Simulation summary

DFT (LDA) run on hexagonal KLaS2 (#194) finished: bulk modulus = 45 GPa
DFT-PBEsol run on trigonal Ga8P4As3Sb (#156) (remark: without LO-TO splitting) finished: highest-frequency Γ mode without LO–TO splitting = 369 cm⁻¹
PET-OMat-S (machine-learned potential) run on LaMn2Ge2N (Cmmm), +2% biaxial strain in the (001) plane finished: highest Γ-point phonon frequency of the simulation cell = 403.8 cm⁻¹, energy relative to the unstrained structure = 6.500 meV/atom, average in-plane stress (tensile positive) = 3.338 GPa
PET-OMAD-S (machine-learned potential) run on In2GaAs3 (Imm2) finished: formation energy = -0.23 eV/atom
PET-MAD-S 1.6 (machine-learned potential) run on tetragonal SrMg2Pb2 (#139) finished: lowest zone-centre optic mode frequency (negative when imaginary) = 30.62 cm⁻¹
DFT-r2SCAN run on orthorhombic Sc3CoPd2Ag3Zn3 (#44) finished: magnetic moment = 0.10 μB/atom
HSE12s run on Sr4GeS5 (I4), at 1 GPa finished: cell volume per atom = 25.9 Å³/atom
DFT-r2SCAN run on tetragonal TiAg2 (#129) finished: c-axis resistivity–mean free path product = 10.09 10⁻¹⁶ Ω m²
DFT-HSE06 run on orthorhombic BeZn2Se3 (#44) finished: calculated min. direct gap = 3.108 eV
DFT-PBEsol run on Ga2AlPAs2 (Cm) (remark: without LO-TO splitting) finished: highest-frequency Γ mode without LO–TO splitting = 415 cm⁻¹
EV93 run on tetragonal Ba2Cu2CoO2S2 (#139), 12 GPa finished: N(E) within ~0.2 eV of EF = 0.285 states/eV per atom, spin polarization around the Fermi energy = -60.16 %, largest atomic spin magnetic moment = 1.537 Bohr magnetons; vs measured: Ba2Cu2CoO2S2 (I4/mmm) at ambient pressure: ordered moment = 4.5 μB (for Co, 5 K, powder neutron diffraction)
DFT-PBEsol run on cubic MgSnF6 (#225) (remark: doubtful) finished: hole effective mass mh* harmonically averaged over directions = 2.806 m_0